V₃CrW₂ intermetallic in Amm2, orthorhombic by RPA@r2SCAN => E_mix (ref. V₂W and Cr₂W, both I4/mmm) -61.67 meV atom⁻¹
indium gallium aluminum antimonide In₃GaAl₂Sb₆ in Cm, monoclinic by r²SCAN => conduction-band effective mass 0.04 mₑ
Nb₂V₃Ni intermetallic in R3̄m, rhombohedral by WC => density of states within about 0.2 eV of the Fermi energy 1.226 states/eV per atom
ordered In₀.₅Ga₀.₅Se in R3̄m, rhombohedral by GGA-PBEsol => E_f -0.41 eV per atom
Sb₂S₂Te in R3̄m, rhombohedral by DD-r2SCANH => computed energy gap 1.05 eV
ordered Al₀.₅Ga₁.₅SSe₂ in Cm, monoclinic by HSE => unit-cell parameter a 13.30 Å, b-axis length 7.025 Å, c-axis lattice parameter 6.993 Å, density ρ 3.673 g/cm^3, mean distance to the closest neighbouring atom 2.303 Å, angle β between the conventional lattice vectors a and c 121.5 degrees
Ba₆SSe₃Te₂ in C2/m, monoclinic by HSE (remark: doubtful: it includes the strain energy of another functional's geometry) => E_f -2.19 eV per atom
La₂AsTe in P4/mmm, tetragonal, on the lattice of La2AsSe by GGA-PBEsol => density of states within about 0.2 eV of the Fermi energy 0.376 states/eV per atom, average vF 6.908 10⁵ m/s
ordered Sn₀.₅Ge₀.₂₅Si₀.₂₅ in P3m1, trigonal, +0.75% biaxial strain in the (11-20) plane by GGA-PBEsol => density of states within about 0.2 eV of the Fermi energy 0.269 states/eV per atom, average vF 4.649 10⁵ m/s, E(ε) − E(0) 0.837 meV atom⁻¹, mean biaxial stress (tension positive) 0.673 GPa
TiGe in Cmcm by GGA-PBEsol => density of states within about 0.4 eV of the Fermi energy 0.527 states/eV per atom
WMo₂Co₂ intermetallic in I4mm, tetragonal by GGA-PBEsol => computed energy gap 0.00 eV
AlGeO₃ in P3̄1m, trigonal by LAK => volume 11.9 Å³ per atom
Sr3SiO in Imma by r2SCAN+D3(BJ) => volume 25.2 Å³ per atom [experimental value: Sr3SiO (Pnma): volume 25.54 Å³/atom (diffraction)]
BaCaFe intermetallic in P2₁/m, monoclinic by PBEsol+SOC => density of states within about 0.2 eV of the Fermi energy 1.213 states/eV per atom, highest spin magnetic moment among all atomic sites 2.425 Bohr magnetons, largest single-atom μ_orb (magnitude) 0.096 Bohr magnetons
ScAu2Sb in P4/mmm by r²SCAN => volume 19.9 Å³ per atom
Ba₃As₂P₄N₈O₆ in P1̄, triclinic, +2.4% uniaxial strain along [001] by r2SCANh => computed lowest direct band-gap energy E_dir 5.126 eV, E(ε) − E(0) 3.938 meV atom⁻¹, σ_uniaxial (tensile > 0) 3.848 GPa
FrBiN2 in Fd-3m by GGA-PBEsol => computed energy gap 0.00 eV
As₄Se₃ in R3̄m, rhombohedral, at 6 GPa by rVV10 => volume 21.6 Å³ per atom
strontium indium oxide Sr₃InO in Pm3̄m, cubic by PET-OMAD-S (machine-learned potential) => bulk modulus B0 43 GPa
Sr₂CaLaIr intermetallic in P4/mmm, tetragonal by HSE => wavenumber of the lowest-lying optical phonon at the Brillouin zone centre (negative if imaginary) 53.51 1/cm
lutetium nitride Lu₄N₃ in I4/mmm, tetragonal by r²SCAN => E_f -1.70 eV per atom
barium lanthanum iridium germanide BaLaIr₂Ge₆ in Amm2, orthorhombic, on the lattice of BaSrIr2Ge6 by HSE => computed energy gap 0.00 eV
IrAl₅ intermetallic in I4/mcm, tetragonal by GGA-PBEsol => density of states within about 0.4 eV of the Fermi energy 0.321 states/eV per atom
cesium calcium lanthanum bromide CsCaLaBr₆ in P312, trigonal by r²SCAN => E_f -2.37 eV per atom
Y₂ErAuZn₂ intermetallic in P3̄m1, trigonal by PBEsol+SOC => density of states within about 0.2 eV of the Fermi energy 1.503 states/eV per atom, highest spin magnetic moment among all atomic sites 2.316 Bohr magnetons, largest single-atom μ_orb (magnitude) 3.214 Bohr magnetons
L12 TiAl₃, +1% uniaxial strain along [110] by revTPSS => density of states within about 0.2 eV of the Fermi energy 0.584 states/eV per atom, average vF 5.195 10⁵ m/s, E(ε) − E(0) 0.747 meV atom⁻¹, σ_uniaxial (tensile > 0) 1.924 GPa
SnBrI₃ in P2₁, monoclinic, at 3 GPa by EV93 => computed lowest direct band-gap energy E_dir 1.383 eV
CrGeF₆ in R3̄, rhombohedral by MACE-MPA-0 (machine-learned potential) => bulk modulus B0 23 GPa
ordered Al₀.₂₅In₀.₇₅P₀.₅As₀.₂₅Sb₀.₂₅ in P1, triclinic, -1% uniaxial strain along [010] by HSE (remark: without LO-TO splitting) => highest Γ-point phonon frequency 409 1/cm
rock-salt CsF in Fm-3m, +2.25% biaxial strain in the (001) plane by GW (G0W0@PBE) => computed energy gap 7.98 eV [experimental value: unstrained CsF (Fm-3m): band gap 9.8 eV (single crystal, direct)]
ordered Sr₀.₅Ca₀.₅LiP in P3̄m1, trigonal by TASK => conduction-band effective mass 0.52 mₑ
ordered CdS₀.₅Se₀.₂₅Te₀.₂₅ in I4̄2m, tetragonal by vdW-DF3-opt2 => E_f -0.56 eV per atom